LuKS₂ (R3̄m, No. 166)
functional: rSCAN
calculated direct band gap: 3.574 eV

Pb₅SSeTe₃ (I4mm, No. 107), +1.6% uniaxial strain parallel to [001]
functional: HSE06
calculated direct band gap: 1.027 eV

Zn₄MgS₅ (R3m, No. 160), -1.5% (0001) biaxial strain
functional: PBE0
calculated direct band gap: 4.071 eV

RbBSe3 (P21/c), -0.8% biaxial strain in the (100) plane
functional: PBE0@PBE
calculated direct band gap: 3.351 eV

Ta2O5 (Pmmn), -0.5% biaxial strain in the (001) plane
functional: PBEsol
calculated direct band gap: 2.867 eV
experimental value: unstrained Ta2O5 (Amm2): band gap 4.0 eV (powder, diffuse reflectance)

CdSe (F4̄3m, No. 216), using the CdS cell parameters
functional: AM05
calculated direct band gap: 0.828 eV
experimental value: unstrained CdSe (zincblende, F-43m): band gap 1.7 eV (300 K)

MoSeTe (R3m, No. 160), +1.2% (0001) biaxial strain
functional: GW (G₀W₀@PBEsol)
calculated direct band gap: 1.585 eV

InAlO3 (Cm)
functional: HSE06@PBE
calculated direct band gap: 3.487 eV

AlInSc₂N₄ (P4/mmm, No. 123), -1.5% uniaxial strain parallel to [001]
functional: HSE06
calculated direct band gap: 2.004 eV

Rh2O3(II)-type In₂O₃
functional: HSE06@PBE
calculated direct band gap: 2.416 eV
experimental value: In2O3 (Ia-3): band gap 2.7 eV

SnGeN2 (Ima2), -0.5% biaxial strain in the (001) plane
functional: PBE0@PBE
calculated direct band gap: 2.822 eV

Ga₂TeSe (R3m, No. 160)
functional: HSE06@PBE
calculated direct band gap: 0.991 eV
experimental value: GaTe0.5Se0.5 (alloy, monoclinic, C2/m): band gap 1.8 eV (nanostructure, photoluminescence)

HgPb₃S₃Se (Pm, No. 6)
functional: PBE
calculated direct band gap: 1.184 eV

ZrSi₅C₆ (P3m1, No. 156)
functional: HSE06
calculated direct band gap: 1.304 eV

Ga4Se3S (P3m1), -4.5% biaxial strain in the (0001) plane, other dimensions held
functional: LDA
calculated direct band gap: 1.752 eV

Bi₃SbTe₆, sheet, strained +2.4% along both in-plane axes
functional: PBEsol
calculated direct band gap: 1.059 eV